Computed values

DFT (r2SCAN) gives B substituting for C in Sn2Si7C (R3m) (1 in 4) a length of lattice vector a of 3.860 angstrom, a unit-cell parameter c of 48.07 angstrom, a mean distance between the dopant and the closest atom of 1.989 angstrom and a change in cell volume per atom of 0.304 %.
DFT-PBEsol predicts that a (001) film of BaRhIn2 (about 8 Å thick) has a length of lattice vector a of 4.465 angstrom, a unit cell dimension b of 11.29 angstrom, a mean nearest-neighbour (NN) spacing of 2.768 angstrom and a vertical distance between the top and bottom atoms of 6.818 angstrom.
DFT (r2SCAN) predicts that BaHfAs₂ (R3̄m) has a length of lattice vector a of 4.081 angstrom, a unit-cell parameter c of 22.14 angstrom, a theoretical density of 7.264 g/cm3, a mean nearest-neighbour (NN) spacing of 2.889 angstrom and a smallest interatomic separation of 2.769 angstrom.
DFT (r2SCAN) gives AgCuTl2Cl6 (I4/mmm) a length of lattice vector a of 6.933 angstrom, a unit-cell parameter c of 10.26 angstrom, a theoretical density of 5.339 g/cm3, a mean nearest-neighbour (NN) spacing of 2.556 angstrom and a smallest interatomic separation of 2.264 angstrom.
r²SCAN+D3(BJ) gives Si substituting for P in PH4I (P4/nmm) (1 in 8) a length of lattice vector a of 6.238 angstrom, a unit-cell parameter c of 4.742 angstrom, an average distance from the dopant site to its 4 nearest neighbors of 1.484 angstrom and a change in cell volume per atom of 1.901 %.
DFT-PBEsol predicts that a Ru_Fe center in MgFe₂Pd₉ (P4/mmm) (site fraction 1/8) has a length of lattice vector a of 3.856 angstrom, a unit-cell parameter c of 11.56 angstrom, an average distance from the dopant site to its 12 nearest neighbors of 2.714 angstrom and a change in cell volume per atom of 0.333 %.
DFT (r2SCAN) predicts that Ga2Al3BAs6 (Cm) has a length of lattice vector a of 20.32 angstrom, a unit cell dimension b of 3.908 angstrom, a unit-cell parameter c of 6.801 angstrom, a theoretical density of 4.433 g/cm3, a mean nearest-neighbour (NN) spacing of 2.331 angstrom and a conventional unit-cell parameter β of 109.2 deg.
DFT (r2SCAN) gives Cu2SnTe3 (Cm) a length of lattice vector a of 7.483 angstrom, a unit cell dimension b of 12.99 angstrom and a unit-cell parameter c of 4.363 angstrom.
hybrid DFT (HSE06) predicts that BaAg2HfSe4 (I222) has a length of lattice vector a of 6.894 angstrom, a unit cell dimension b of 7.758 angstrom, a unit-cell parameter c of 8.583 angstrom, a theoretical density of 6.131 g/cm3, a mean nearest-neighbour (NN) spacing of 2.645 angstrom and a smallest interatomic separation of 2.515 angstrom.
DFT (r2SCAN) gives La substituting for Sr in SrMgNiGa (R3m) (1 in 8) a length of lattice vector a of 4.270 angstrom, a unit-cell parameter c of 17.62 angstrom, an average distance from the dopant site to its 11 nearest neighbors of 3.347 angstrom and a change in cell volume per atom of -0.377 %.
DFT-PBEsol gives In substituting for Mg in MgCoAs (Pnma) (1 in 8) a length of lattice vector a of 6.444 angstrom, a unit cell dimension b of 3.996 angstrom, a unit-cell parameter c of 6.792 angstrom, an average distance from the dopant site to its 16 nearest neighbors of 2.993 angstrom and a change in cell volume per atom of 1.821 %.
DFT (r2SCAN) predicts that Ta substituting for Hf (next to 9 Hf, 1 Mo and 4 Pd) in Hf4MoPd (P4/mmm) (1 in 16) has a length of lattice vector a of 3.334 angstrom, a unit-cell parameter c of 10.30 angstrom, an average distance from the dopant site to its 14 nearest neighbors of 3.107 angstrom and a change in cell volume per atom of -0.914 %.
DFT (r2SCAN) predicts that La₂Rh₄Ga₃Al (C222) has a length of lattice vector a of 6.090 angstrom, a unit cell dimension b of 6.095 angstrom and a unit-cell parameter c of 10.14 angstrom.
DFT (r2SCAN) predicts that a Ga_Ge center in Li₂BaCd₂Ge₂ (R3̄m) (site fraction 1/8) has a length of lattice vector a of 4.599 angstrom, a unit-cell parameter c of 26.32 angstrom, an average distance from the dopant site to its 10 nearest neighbors of 3.060 angstrom and a change in cell volume per atom of 0.379 %.
DFT (r2SCAN) gives a Sb_Zr center (6-fold site) in hexagonal ZrO (dopant: Sb, 5.56%) a length of lattice vector a of 5.298 angstrom, a unit-cell parameter c of 3.236 angstrom, an average distance from the dopant site to its 6 nearest neighbors of 2.459 angstrom and a change in cell volume per atom of 1.891 %.
DFT (r2SCAN) gives RhPt₆Au (P4/mmm) a length of lattice vector a of 3.955 angstrom and a unit-cell parameter c of 7.876 angstrom.
DFT (r2SCAN) predicts that Pb substituting for Al (site 1 of 4) in Sr3CaAl8 (P3m1) (1 in 24) has a length of lattice vector a of 5.836 angstrom, a unit-cell parameter c of 9.514 angstrom, an average distance from the dopant site to its 6 nearest neighbors of 3.098 angstrom and a change in cell volume per atom of 1.467 %.
DFT (r2SCAN) gives a Hg_In center in cubic elpasolite Cs₂KInCl₆ (site fraction 1/4) a length of lattice vector a of 10.99 angstrom, an average distance from the dopant site to its 6 nearest neighbors of 2.575 angstrom and a change in cell volume per atom of 0.400 %.
DFT (r2SCAN) predicts that a Co_Zn center in kesterite-type Cu₂ZnSnS₄ (site fraction 1/4) has a length of lattice vector a of 5.404 angstrom, a unit-cell parameter c of 10.80 angstrom, an average distance from the dopant site to its 4 nearest neighbors of 2.286 angstrom and a change in cell volume per atom of -0.578 %.
DFT (r2SCAN) gives an O_P center in Zr₅Pb₃P (P6₃/mcm) (site fraction 1/4) a length of lattice vector a of 8.636 angstrom, a unit-cell parameter c of 6.037 angstrom, an average distance from the dopant site to its 6 nearest neighbors of 2.442 angstrom and a change in cell volume per atom of -1.307 %.
DFT (r2SCAN) predicts that a Cu_Cd center (site 1 of 3) in Cd₃HgZnS₅ (P1) (site fraction 1/9) has a length of lattice vector a of 4.033 angstrom, a unit cell dimension b of 5.744 angstrom, a unit-cell parameter c of 10.75 angstrom, an average distance from the dopant site to its 4 nearest neighbors of 2.310 angstrom and a change in cell volume per atom of -2.619 %.
DFT-PBEsol predicts that K₂CuNiF₆ (I4/mmm) has a length of lattice vector a of 5.611 angstrom and a unit-cell parameter c of 8.073 angstrom.
DFT-PBEsol predicts that a slab model of the (001) surface of WCr (~13 Å thick ({110} of the parent cubic lattice)) has a length of lattice vector a of 3.006 angstrom, a unit cell dimension b of 4.235 angstrom, a mean nearest-neighbour (NN) spacing of 2.545 angstrom and a vertical distance between the top and bottom atoms of 10.53 angstrom.
DFT (r2SCAN) gives a C_O center in Zr₄O (Pm3̄m) (site fraction 1/7) a length of lattice vector a of 4.560 angstrom, an average distance from the dopant site to its 6 nearest neighbors of 2.278 angstrom and a change in cell volume per atom of 0.695 %.
DFT (r2SCAN) gives Au₃Ag₇In₂ (P3m1) a length of lattice vector a of 3.003 angstrom and a unit-cell parameter c of 28.20 angstrom.
DFT-PBEsol predicts that Nb3Co8Pt (P3m1) (remark: not the ground state) has a length of lattice vector a of 4.671 angstrom and a unit-cell parameter c of 7.650 angstrom.
DFT (r2SCAN) gives MoO₃ (Pnna) a length of lattice vector a of 5.623 angstrom, a unit cell dimension b of 7.157 angstrom and a unit-cell parameter c of 5.456 angstrom.
DFT (r2SCAN) gives Fe8Al5ZnGe2 (I4mm) (middle pair) a length of lattice vector a of 5.698 angstrom, a unit-cell parameter c of 23.27 angstrom and a shortest Zn···Zn pair distance d_min of 4.029 angstrom.
DFT (r2SCAN) predicts that Ti₃Rh₂Au (P4/mmm) has a length of lattice vector a of 2.940 angstrom and a unit-cell parameter c of 10.77 angstrom.
hybrid DFT (HSE06) gives alpha-NaVO₃ a length of lattice vector a of 10.69 angstrom, a unit cell dimension b of 9.655 angstrom and a unit-cell parameter c of 5.893 angstrom. In the lab, it shows a = 10.543, b = 9.458, c = 5.876 Å (powder XRD, on the paper's own axes).
DFT (r2SCAN) predicts that a Fe_Ni center in CuAl2-type Ta₂Ni (site fraction 1/8) has a length of lattice vector a of 6.172 angstrom, a unit-cell parameter c of 4.876 angstrom, an average distance from the dopant site to its 10 nearest neighbors of 2.574 angstrom and a change in cell volume per atom of -0.085 %.
DFT (r2SCAN) gives Sn substituting for Fe in FePt3 (P4/mmm) (1 in 8) a length of lattice vector a of 3.915 angstrom, a unit-cell parameter c of 3.879 angstrom, an average distance from the dopant site to its 12 nearest neighbors of 2.810 angstrom and a change in cell volume per atom of 1.459 %.